Calculated properties

## rock-salt cadmium sulphide [Fm$\bar{3}$m], pressure: 2.5 GPa
HSE06 hybrid DFT results
lattice constant a: 5.407 Å
density: 6.072 g/cm³
mean distance to the nearest neighbour: 2.703 Å
shortest distance from Cd to its first shell of neighbours: 2.703 Å
longest distance from Cd to its first shell of neighbours: 2.703 Å
change in volume: -2.838 %
expt.: CdS (Fm-3m) at ambient pressure: a = 5.464 Å (powder); CdS (P63mc) at ambient pressure: density 4.82 g/cm³ (300 K)

## Hf$_{2}$SnSSe$_{5}$ [P3m1]
HSE06+D3 results
lattice constant a: 3.741 Å
lattice constant c: 18.93 Å
density: 6.532 g/cm³
mean distance to the nearest neighbour: 2.643 Å
shortest distance from Se to its first shell of neighbours: 2.660 Å
longest distance from Se to its first shell of neighbours: 2.679 Å

## Mg$_{4}$VO$_{5}$ [I4/m], ↑↑ spin arrangement
GGA-PBEsol results
lattice constant a: 6.672 Å
lattice constant c: 4.237 Å
density: 4.017 g/cm³
mean distance to the nearest neighbour: 2.093 Å

## KHCl2 [P21/m]
r2SCAN+rVV10 results
lattice constant a: 4.589 Å
lattice constant b: 4.309 Å
lattice constant c: 10.11 Å
density: 1.860 g/cm³
mean distance to the nearest neighbour: 1.911 Å
β of the conventional cell: 97.73 °

## Tl$_{2}$NiV$_{3}$O$_{8}$ [R$\bar{3}$m]
PBE+U results
lattice constant a: 6.344 Å
lattice constant c: 15.52 Å

## InAlSe$_{2}$ [Cm]
r2SCAN meta-GGA results
lattice constant a: 6.345 Å
lattice constant b: 12.49 Å
lattice constant c: 6.396 Å
density: 4.501 g/cm³
mean distance to the nearest neighbour: 2.542 Å
β of the conventional cell: 119.2 °

## WC-type zirconium monotelluride
r2SCAN meta-GGA results
lattice constant a: 3.808 Å
lattice constant c: 3.867 Å
density: 7.484 g/cm³
mean distance to the nearest neighbour: 2.928 Å
shortest distance from Zr to its first shell of neighbours: 2.928 Å
longest distance from Zr to its first shell of neighbours: 2.928 Å
expt.: a = 3.764, c = 3.86 Å (295 K, powder X-ray diffraction)

## La$_{2}$CoAg [P2$_{1}$/m]
r2SCAN meta-GGA results
lattice constant a: 5.875 Å
lattice constant b: 4.540 Å
lattice constant c: 8.118 Å
density: 7.280 g/cm³
mean distance to the nearest neighbour: 2.748 Å
β of the conventional cell: 110.5 °